corundum-type Ga<sub>2</sub>O<sub>3</sub> ((0001) biaxial strain, ε = -1.2%) was studied in r²SCAN, where its theoretical band gap equals 3.7 eV. In experiments on unstrained Ga2O3 (α, corundum, R-3c), the band gap is 5.1 eV.

BiClSe (Pnma) (lattice fixed to that of BiSCl) was studied in PBE0@PBE, where its theoretical smallest direct gap equals 2.564 eV.

beta-F<sub>2</sub>Pb ((001) biaxial strain, ε = -1.2%) was studied in GGA-PBE, where its volume equals 18 Å³/atom. Experimentally, unstrained F2Pb (Fm-3m) has a volume of 18.02 Å³/atom (diffraction).

hexagonal GeMnNi (+3% [1-100] uniaxial strain) was studied in RPBE, where its density of states within about 0.2 eV of the Fermi level equals 0.721 states/eV per atom, its spin polarisation near the Fermi level equals -23.63 %, its largest spin moment on one atom equals 3.038 μB, its energy relative to the unstrained cell equals 5.904 meV/atom and its uniaxial stress, positive in tension equals 4.657 GPa.